Computed values

ordered AgI<sub>0.5</sub>Cl<sub>0.5</sub> (P4/mmm) by GFN1-xTB (tight binding) (remark: doubtful: the cell and its end members may not have kept one structure) => energy of mixing from AgCl and AgI in the Fm-3m structure -19.82 meV/atom
LiMgO<sub>2</sub>Rb (C2/m) by r2SCAN meta-GGA => highest zone-centre vibration of the computed cell 611.2 cm⁻¹
Hg<sub>2</sub>Mn<sub>2</sub>SeTe<sub>3</sub> (P3m1) by MACE-MPA-0 (machine-learned potential) (remark: not the ground state) => formation energy -0.2 eV per atom
ordered Hf<sub>0.2</sub>Zr<sub>0.8</sub> (I4/m) by PET-OMat-S (machine-learned potential) => formation energy 0.0 eV per atom
rock-salt zirconium mononitride, +3% [111] uniaxial strain by DFT-LDA => calculated band gap 0.0 eV; vs lab value: unstrained ZrN (Fm-3m): band gap = 0 eV (a metal, no gap)
MgO<sub>6</sub>Pd<sub>3</sub> (Cmmm) by PBEsol+DMFT => largest lasting moment of a d shell in the paramagnet 0.000 μB
ceria (cerium(IV) oxide), -0.75% [001] uniaxial strain by r2SCAN meta-GGA => volume 13 Å³ per atom; vs lab value: unstrained CeO2 (Fm-3m): volume = 13.19 Å³/atom (295 K, diffraction)
CdNZr<sub>2</sub> (R-3m), fixed MgZr<sub>2</sub>N cell by DFT (PBEsol) => resistivity from phonons at 300 K (in the basal plane) 34.65 μΩ cm, resistivity from phonons at 300 K (along c) 47.57 μΩ cm, electron-phonon coupling constant λ 0.666, electrons' mean free path at 300 K 4.020 nm
Al<sub>5</sub>Hf (Cmmm) by LAK => density of states within about 0.2 eV of the Fermi level 0.514 states/eV per atom
CuAu-I-type platinum manganese by r²SCAN+SOC => density of states within about 0.4 eV of the Fermi level 0.353 states/eV per atom, largest spin moment on one atom 4.014 μB, largest orbital moment on one atom, in size 0.022 μB; vs lab value: ordered moment = 4.3 μB (tetragonal, for Mn, 290 K)
HgMgTe<sub>4</sub>Zn<sub>2</sub> (R3m) by PET-OMat-S (machine-learned potential) => lowest optical phonon at the zone centre (negative if imaginary) 23.17 cm⁻¹, mean lattice thermal conductivity at 300 K 2.008 W/(m K), lattice thermal conductivity across the c axis at 300 K 2.528 W/(m K), lattice thermal conductivity along the c axis at 300 K 0.967 W/(m K), mean lattice thermal conductivity at 300 K with a single isotope of each element 2.044 W/(m K)
Zr3Ti3Ge2P (P-62m) by PET-OMat-S (machine-learned potential) (remark: without LO-TO splitting) => highest zone-center phonon 412 cm⁻¹
CaCoSn (P4/nmm) by r2SCAN meta-GGA => volume 23 Å³ per atom
GaMg<sub>2</sub>Sn (I4/mmm), fixed Mg<sub>2</sub>AlSn cell by r²SCAN+D3(BJ) => density of states within about 0.2 eV of the Fermi level 0.359 states/eV per atom, mean Fermi velocity 13.52 10⁵ m/s
LaNbO<sub>6</sub>Sr<sub>2</sub> (R-3) by DFT (PBEsol) => lowest optical phonon at the zone centre (negative if imaginary) 70.43 cm⁻¹, mean electronic relative permittivity 4.698, long-wavelength refractive index (mean over directions) 2.167, birefringence (extraordinary less ordinary index) -0.015
Ag<sub>3</sub>FO<sub>4</sub>S (P-43m) by SevenNet-l3i5 (machine-learned potential) => volume 15 Å³ per atom
CaCd<sub>2</sub>In (Fm-3m) by r²SCAN-L => volume 25 Å³ per atom
ordered CdS<sub>0.2</sub>Se<sub>0.8</sub> (R3m) by r2SCAN meta-GGA (remark: doubtful) => mean electronic relative permittivity 6.363, long-wavelength refractive index (mean over directions) 2.522
Ca<sub>3</sub>Mg (Pm-3m) by r²SCAN-L => density of states within about 0.2 eV of the Fermi level 1.124 states/eV per atom
Au<sub>3</sub>GeSr<sub>2</sub> (R-3m), -1.5% equibiaxial strain in (0001) by MACE-MPA-0 (machine-learned potential) => energy relative to the unstrained cell 2.077 meV/atom, mean in-plane stress, positive in tension -0.956 GPa
AgAu<sub>2</sub>CaZn<sub>2</sub> (P-3m1), biaxially strained by -3% in the (0001) plane, cell otherwise fixed by HSE06 hybrid DFT => calculated band gap 0.0 eV
chalcopyrite zinc germanium arsenide by PBEsol+D3(BJ) => formation energy -0.1 eV per atom; vs lab value: formation enthalpy = -73.2 kJ/mol
Sr5CaAg4In2 (C2/m) by r2SCAN meta-GGA => lowest optical phonon at the zone centre (negative if imaginary) -36.39 cm⁻¹
CuAu-ordered Ga<sub>0.5</sub>Al<sub>0.5</sub>N, under 10 GPa by r2SCAN meta-GGA => calculated smallest direct gap 3.708 eV